{"formula": "Sr2(CN2)F2", "sg": "Cmce", "xc": "the study of doping limits (r2SCAN+rVV10, against HSE06's band edges)", "n-type Fermi-level limit below EC [eV]": 0.88}
{"formula": "C15b CaMgNi4(110) slab", "xc": "DFT-r2SCAN", "WF [eV]": 3.55}
{"formula": "AgHgBr3(010) slab", "sg": "#36", "xc": "r2SCAN+D4", "IP [eV]": 6.57}
{"formula": "YHf2B6", "sg": "P6/mmm", "xc": "DFT-r2SCAN", "elongation of the equilibrium morphology": 1.07, "flatness of the equilibrium crystal shape": 1, "Wulff-shape surface energy Σγ_hkl A_hkl/ΣA_hkl [J/m^2]": 2.69, "5 nm particle formation energy [eV atom⁻¹]": -0.671, "sphericity of the Wulff shape": 0.94}
{"formula": "Rb2Pb2Se3", "sg": "#15", "xc": "DD-RSH-CAM with spin-orbit coupling", "computed DD-RSH-CAM Eg(min. direct) − Eg(fundamental) [eV]": 0.11}
{"formula": "Mg2Zr2Ag", "sg": "#139", "xc": "DFT-r2SCAN", "modulus of elasticity in shear [GPa]": 36, "Young's modulus E [GPa]": 93}
{"formula": "chalcopyrite cadmium germanium diarsenide", "xc": "HSE06+D3", "computed band gap [eV]": 0.70, "lab value": "band gap = 0.53 eV"}
{"formula": "Nb4GaSnC2", "sg": "#187", "xc": "DFT-r2SCAN", "magnetic moment per atom [μB/atom]": 0.00}
{"formula": "Hf15VO32", "sg": "#1", "xc": "DFT-HSE06", "computed band gap [eV]": 3.34}
{"formula": "Ba16Co15RhO48", "sg": "P-1", "xc": "r2SCAN+U", "E_form [eV atom⁻¹]": -1.96}
{"formula": "MgGa2Te4", "sg": "I-4", "xc": "an optimally tuned hybrid (PBE-based, with a spin-orbit correction)", "computed direct–fundamental bandgap difference (optimally tuned hybrid functional) [eV]": 0.26}
{"formula": "W15IrC16", "sg": "Fmm2", "case": "compare: mixture", "xc": "RPBE", "GGA-RPBE atomic volume [Å³/atom]": 10.62, "RPBE enthalpy of formation ΔHf at 0 K [eV atom⁻¹]": -0.035}
{"formula": "Sc3GaO6", "sg": "#148", "xc": "G0W0 with the Bethe-Salpeter equation (from r2SCAN)", "computed optical gap E_opt from G_0W_0 plus the Bethe-Salpeter equation [eV]": 6.28, "lowest direct excitonic transition energy from G₀W₀ and the Bethe–Salpeter equation [eV]": 6.36, "computed Eb of the optical-gap exciton [eV]": 0.86}
{"formula": "ScAl3N4", "sg": "Cm", "case": "Ni on Al's site", "xc": "the study of a defect (r2SCAN, along one configuration coordinate)", "full width at half-maximum (FWHM) of the defect-related PL band at 300 K [eV]": 0.52, "Huang–Rhys parameter S of the defect center": 7.0}
{"formula": "orthorhombic disilver chromate", "xc": "DFT-HSE06", "E_form [eV atom⁻¹]": -0.90, "lab value": "formation enthalpy = -712 kJ/mol (298 K)"}
{"formula": "KYSe2", "sg": "R-3m", "xc": "r2SCAN+rVV10", "mean atomic volume [Å³/atom]": 28.5}
{"formula": "HgCd2O3", "sg": "#12", "xc": "DFT-r2SCAN", "crystal density [g/cm³]": 8.90, "formation energy ΔEcp relative to the most competing phases [meV per atom]": 6, "cohesive energy [eV atom⁻¹]": 2.84}
{"formula": "Sc4Te3", "sg": "#65", "xc": "DFT-r2SCAN", "crystal density [g/cm³]": 4.98, "formation energy ΔEcp relative to the most competing phases [meV per atom]": 189, "cohesive energy [eV atom⁻¹]": 4.25, "DOS(EF) [per eV per atom]": 0.28}
{"formula": "Mg6In2N", "sg": "#123", "xc": "DFT-PBEsol", "crystal density [g/cm³]": 3.79, "formation energy ΔEcp relative to the most competing phases [meV per atom]": 30, "DOS(EF) [per eV per atom]": 0.32}
{"formula": "BiGaO3(010) slab", "sg": "#62", "xc": "HSE06, as a correction to r2SCAN+U+rVV10", "remark": "about 1.0 eV more on a face of like energy", "HSE06 depth of the valence band maximum below the vacuum level [eV]": 5.84, "E_vac − E_CBM (HSE06, most stable face) [eV]": 1.82}
{"formula": "La9As5O5", "sg": "#85", "xc": "r2SCAN+rVV10", "E_form [eV atom⁻¹]": -2.57}
{"formula": "ilmenite-type CuVO3", "sg": "#148", "xc": "r2SCAN (on a learned potential's structures, which DFT didn't relax again where its forces were small, with any size correction from that potential's own relaxations)", "3D O vacancy migration barrier [eV]": 1.47}
{"formula": "Cs2ZrTe3O12", "sg": "#166", "xc": "DFT-HSE06", "computed minimum vertical gap between the valence and conduction bands [eV]": 4.06}
{"formula": "brannerite-type MnV2O6", "sg": "C2/m", "case": "neutral O vacancy, O-rich", "xc": "r2SCAN+U", "energy of formation [eV]": 3.07}
{"formula": "La2Ru2Sn", "sg": "#15", "xc": "DFT-r2SCAN", "computed band gap [eV]": 0.00}
{"formula": "CsCl-type MgRh", "sg": "Pm-3m", "case": "(110) surface", "xc": "r2SCAN+rVV10", "specific surface energy [J/m^2]": 1.94}
{"formula": "CeNiIn", "sg": "#189", "xc": "DFT-r2SCAN", "remark": "the magnetic order is undecided", "largest atom-resolved magnetic moment [μ_B]": 0.81, "magnetization [T]": 0.12, "absolute DOS spin polarization at EF [%]": 50, "energy of the lowest non-ferromagnetic order relative to the ferromagnetic state [meV per magnetic atom]": 0.0}
{"formula": "cubic BaSnO3", "sg": "Pm-3m", "xc": "an optimally tuned hybrid with spin-orbit coupling", "computed band gap [eV]": 3.27, "lab value": "band gap = 2.95 eV (cubic perovskite, single crystal, optical transmission)"}
{"formula": "Ba2CaMoO6", "sg": "Fm-3m", "case": "(210) surface", "xc": "r2SCAN+rVV10", "specific surface energy [J/m^2]": 1.23}
{"formula": "orthorhombic germanium disulphide(111) slab", "xc": "r2SCAN+rVV10", "semilocal electron affinity χ = E_vac − EC [eV]": 3.88, "IE (semilocal DFT) [eV]": 6.60}
{"formula": "CaCu5", "sg": "#191", "xc": "DFT-r2SCAN", "magnetic moment per atom [μB/atom]": 0.00}
{"formula": "layered perovskite distrontium iridium tetroxide(001) slab", "xc": "DFT-r2SCAN", "H adsorption energy (r2SCAN) [eV]": -0.15, "CH3 adsorption energy (r2SCAN) [eV]": 1.19, "r2SCAN adsorption energy of H relative to that of CH3 [eV]": -1.35}